First-principles data

Compound & Symmetry & Case & Functional & Remark & V/N [Å³/atom] & experiment \\
\hline
rhombohedral Ta-Pt compound Ta$_{7}$Pt$_{6}$ & R-3m & - & MACE-MPA-0 (machine-learned potential) & - & 17 & - \\
monoclinic Sr-Ag-Tl compound Sr$_{2}$AgTl & P2$_{1}$/m & - & PET-OMat-S (machine-learned potential) & doubtful: it relaxed to a cell whose proportions differ from the given one's by over 8% & 35 & - \\
monoclinic magnesium lead sulfide (MgPb$_{3}$S$_{4}$) & C2/m & - & HSE06 & - & 24 & - \\
monoclinic lithium yttrium ruthenium oxide (LiY$_{2}$RuO$_{6}$) & C2/m & under 20 GPa pressure & PET-OMat-S+D3(BJ) (machine-learned potential) & - & 10 & - \\
Au3Ag6Sn2Bi & P3m1 & - & r2SCAN+rVV10 & - & 19 & - \\
monoclinic Sn$_{2}$TiS$_{5}$Se & Cm & - & HSE06+D3 & - & 23 & - \\
vacancy-ordered double perovskite cesium hexachlorostannate & - & - & PBEsol & - & 31 & volume 30.77 Å³/atom (diffraction) \\
cubic calcium rhodium arsenide (CaRhAs) & P2$_{1}$3 & under 6 GPa pressure & r2SCAN & - & 20 & - \\
monoclinic C$_{10}$H$_{4}$N$_{4}$S$_{4}$ & P2$_{1}$/c & - & LDA & - & 11 & volume 13.06 Å³/atom (291 K, diffraction) \\
rhombohedral TaK$_{3}$SeTe$_{3}$ & R3m & -0.5% strain applied along the [0001] axis & MACE-MPA-0 (machine-learned potential) & - & 40 & - \\
parkerite-type Bi$_{2}$Pd$_{3}$Se$_{2}$ & - & +0.75% strain applied along the [001] axis & PET-MAD-S 1.6 (machine-learned potential) & - & 22 & - \\
monoclinic ZrCuPO$_{5}$ & C2/c & - & MACE-MPA-0 (machine-learned potential) & - & 14 & - \\
orthorhombic Au-Pd-Sn compound AuPd$_{2}$Sn$_{2}$ & Pmma & - & PET-OMat-S (machine-learned potential) & - & 20 & - \\
cubic Ti-Ru-Pd compound Ti$_{6}$RuPd & Pm-3 & - & r2SCAN & - & 16 & - \\
Ti2WAl2 & C2/m & - & r2SCAN & - & 16 & - \\
La2NP & P4/nmm & - & SevenNet-0 (machine-learned potential) & - & 24 & - \\
trigonal strontium ruthenium sulfide (SrRu$_{2}$S$_{6}$) & P-31m & - & LDA & - & 18 & - \\
trigonal barium lead ruthenium oxide (BaPbRu$_{2}$O$_{6}$) & P3m1 & - & r2SCAN & - & 15 & - \\
CeHI2 & R3m & - & rVV10 & - & 29 & - \\
β-cristobalite silica & I-42d & under biaxial strain of +2.4% in the (100) plane & r2SCAN & - & 16 & unstrained SiO2 (P3121): volume 12.58 Å³/atom (diffraction) \\
Ga2AsSb & R3m & - & LDA & - & 25 & - \\
LuI3 & P63/m & - & HSE06+D3 & - & 47 & - \\
Li5PTe & P4/mmm & - & vdW-DF3-opt2 & - & 17 & - \\
trigonal Cd$_{3}$Pb$_{3}$SSe$_{5}$ & P3m1 & - & PET-OMat-S (machine-learned potential) & - & 34 & - \\